DFT results

At the GGA-PBEsol level, VSiO4 (I4_1md) shows an E_form of -2.55 eV per atom.
At the MACE-MPA-0 (machine-learned potential) level, Rb2CuSbCl6 (P-3m1) (1.5 GPa) shows an atomic volume of 27.7 Å^3/atom.
At the GGA-PBEsol level, A15 Ta3Au ((110)-plane biaxial strain: -3%) shows an atomic volume of 16.9 Å^3/atom. When unstrained Ta3Au (Pm-3n) is measured, the volume is 17.78 Å³/atom (diffraction).
At the GGA-PBEsol level, CoAl (P2_13) (strained +1.2% in shear between [110] and [001]) shows a density of states within about 0.2 eV of the Fermi energy of 0.773 states/eV per atom, a total energy per atom referenced to zero strain of 0.459 meV atom⁻¹ and a shear stress of 1.022 GPa.